Computed values

Task: estimate the DFT (PBEsol) result for rhombohedral ordered Sc₀.₅Ga₀.₅N in R3̄m, rhombohedral (-1% (0001) biaxial strain).
Answer: lowest optical phonon at the zone centre (negative if imaginary) 140.9 cm⁻¹ and mean electronic relative permittivity 8.904

Task: estimate the PBE+U result for tetragonal MnCoF₄ in P4̄m2, tetragonal.
Answer: formation energy -2.60 eV per atom

Task: estimate the MACE-MPA-0 (machine-learned potential) result for cubic ZrSiO₄ in F4̄3m, cubic.
Answer: formation energy -3.06 eV per atom
As measured, ZrSiO4 (zircon, I41/amd) has a formation enthalpy of -2033.4 kJ/mol (298 K).

Task: estimate the DFT (PBEsol) result for rutile TiO₂ in P4₂/mnm, tetragonal (+1% (001) biaxial strain).
Answer: strain normal to the (001) plane -0.623 %

Task: estimate the DFT (PBEsol) result for trigonal LuYO₃ in P3m1, trigonal (ε_[112̄0] = +0.5%, uniaxial).
Answer: volume 12.9 Å³ per atom

Task: estimate the RPBE+D3 result for wurtzite AlSb (ε_[0001] = -1.5%, uniaxial).
Answer: computed smallest direct gap 0.944 eV
When unstrained AlSb (zincblende, F-43m) is measured, the smallest direct gap is 2.3 eV (0 K, at zone centre).

Q: What does PET-OMat-S (machine-learned potential) give for wurtzite AlN (ε = +2% along [0001], all other strain components zero) (remark: without LO-TO splitting)?
A: The highest zone-center phonon frequency is 686 cm⁻¹.
Experimentally, AlN (F-43m) has a highest zone-centre phonon of 646 cm⁻¹ (film, infrared spectroscopic ellipsometry).

Q: What does GW (G₀W₀@LDA) give for trigonal CaZn₂P₂ in P3̄m1, trigonal (+3% (101̄0) biaxial strain)?
A: The computed band gap is 1.29 eV.